First-principles data

Cs2Cu2Br3Cl3 (space group Fmm2), fixed Cs2Au2Br3Cl3 cell by r²SCAN+D3(BJ) -> theoretical electronic band gap 0.5 eV
tetragonal hafnium dioxide by revPBE -> atomic volume 12 Å3/atom; vs experimental value: HfO2 (P21/c): volume = 11.53 Å³/atom (diffraction)